Computed values

When La1 Ru2 Sb2 [I4/mmm] is calculated with HSEsol (remark: without LO-TO splitting), the ω_max(Γ) is 267 cm⁻¹.
When Ag1 Au1 N4 Te2 [P-1] (+1.5% strain along the [010] axis, no transverse cell relaxation) is calculated with rVV10 (remark: without LO-TO splitting), the ω_max(Γ) is 2295 cm⁻¹.
We ran r2SCAN+D3(BJ) on S3 Se5 Sn3 Ti1 [P3m1] (uniaxially strained by +0.8% along [1-100]) (remark: doubtful; without LO-TO splitting) and found that its ω_max(Γ) is 335 cm⁻¹.
When Zr6RhSn [Pm-3] is calculated with PET-OMat-S (machine-learned potential) (remark: without LO-TO splitting), the ω_max(Γ) is 233 cm⁻¹.
We ran DFT-PBEsol on zinc-blende BeTe (remark: without LO-TO splitting) and found that its ω_max(Γ) is 472 cm⁻¹. In experiments on BeTe (F-43m), the highest zone-centre phonon is 461 cm⁻¹ (film, Raman scattering).
We ran HISS on AlB2-type CaSi2 (under 5 GPa pressure) (remark: without LO-TO splitting) and found that its ω_max(Γ) is 506 cm⁻¹. Experimentally, CaSi2 (layered Zintl phase, R-3m) at ambient pressure has a highest zone-centre phonon of 415 cm⁻¹ (powder, Raman spectroscopy).
When Co1 P4 Ru3 Y2 [C222] (under biaxial strain of +2% in the (001) plane, other dimensions fixed) is calculated with PET-OMat-S (machine-learned potential) (remark: without LO-TO splitting), the ω_max(Γ) is 376 cm⁻¹.
We ran PET-MAD-S 1.6 (machine-learned potential) on YRh2NiB [P4/mmm] (+2% uniaxial strain along [100], other dimensions held) (remark: without LO-TO splitting) and found that its ω_max(Γ) is 528 cm⁻¹.